TiMnRh2 in P4/mmm by PET-OMat-S (machine-learned potential) (remark: not the ground state) => bulk modulus 148 GPa
KInSe2 in R-3m, rhombohedral by SevenNet-l3i5 (machine-learned potential) => bulk modulus 33 GPa
Zn3N2 (zinc nitride) in P63/mmc, hexagonal by PET-OMAD-S (machine-learned potential) => bulk modulus 147 GPa
In2GaAlO6 in Cm, monoclinic by PBEsol => bulk modulus 125 GPa
Mg4Ge4Te3SSe4 in P1, triclinic by PET-OMat-S (machine-learned potential) => bulk modulus 40 GPa
TiNiCo2 in P4/mmm, on the lattice of TiRhCo2 by r2SCAN (remark: doubtful) => bulk modulus 148 GPa
Sc3Hf2TaIr6 in Cmmm by MACE-MPA-0 (machine-learned potential) => bulk modulus 174 GPa
Al3Ga3N5As in P3m1, trigonal by SevenNet-0 (machine-learned potential) => bulk modulus 78 GPa
Pt2PbSn in Fdd2, orthorhombic by PBEsol => bulk modulus 128 GPa
MgLaAgGa2 in I-4m2, tetragonal by PET-MAD-S 1.6 (machine-learned potential) => bulk modulus 67 GPa
RbK2Yb3S6 in C2/m, monoclinic by SevenNet-l3i5 (machine-learned potential) => bulk modulus 32 GPa
PdNi2In in P4/mmm, tetragonal by r2SCAN => bulk modulus 166 GPa
Ca2Sb2O7 (calcium pyroantimonate) in P21, monoclinic by PBEsol => bulk modulus 106 GPa [observed: Ca2Sb2O7 (Imma): bulk modulus 154.6 GPa (295 K, high-pressure X-ray diffraction to 9.23 GPa)]
BaSrAu2Sn in Cm, monoclinic by PET-MAD-S 1.6 (machine-learned potential) => bulk modulus 46 GPa
VTiTaB3 in Imm2, orthorhombic by PET-OMat-S (machine-learned potential) => bulk modulus 220 GPa
V6C3P in R3, rhombohedral by PET-OMAD-S (machine-learned potential) => bulk modulus 233 GPa
C4H12Br4FeAs in F-43m, cubic by rVV10 => bulk modulus 10 GPa
FeCo2Pt in P4/mmm, tetragonal by MACE-MPA-0 (machine-learned potential) => bulk modulus 202 GPa
TlHCl2 in P21/m, monoclinic by vdW-DF-cx (remark: doubtful: it relaxed to a cell whose proportions differ from the given one's by over 8%) => bulk modulus 7 GPa
AlSF in P-1, triclinic by rev-vdW-DF2 => bulk modulus 31 GPa
Zn2Pd3Pt3 in Pmmm, orthorhombic by SevenNet-0 (machine-learned potential) => bulk modulus 176 GPa
La4WAs2Te in P2/m, monoclinic by r2SCAN => bulk modulus 62 GPa
SrB6 (strontium hexaboride) in Pm-3m, cubic by optB88-vdW => bulk modulus 148 GPa
VCrNi12In2 in I4/mmm, tetragonal by PET-OMat-S (machine-learned potential) => bulk modulus 176 GPa
NbPtGe in Pnma, orthorhombic by r2SCAN => bulk modulus 204 GPa
TiNi3 in R-3m, rhombohedral by PET-OMat-S (machine-learned potential) => bulk modulus 196 GPa
Ag2NiSn in P4/nmm, tetragonal by PET-OMat-S (machine-learned potential) => bulk modulus 90 GPa
MnFeAl in I4mm, tetragonal by SevenNet-l3i5 (machine-learned potential) (remark: doubtful: it relaxed to a cell whose proportions differ from the given one's by over 8%) => bulk modulus 117 GPa
Ca2CdH6 in I4/mmm, tetragonal by SevenNet-l3i5 (machine-learned potential) (remark: doubtful: it relaxed to a cell whose proportions differ from the given one's by over 8%) => bulk modulus 41 GPa
L12 HfPt3 in Pm-3m, cubic by MACE-MPA-0 (machine-learned potential) => bulk modulus 253 GPa
Rb2Sn2SbBi in P3m1 by r2SCAN => bulk modulus 23 GPa
Ti2Fe2Rh2SiAl in P-4m2, tetragonal, on the lattice of Ti2Fe2Rh2GaAl by PET-OMat-S (machine-learned potential) => bulk modulus 192 GPa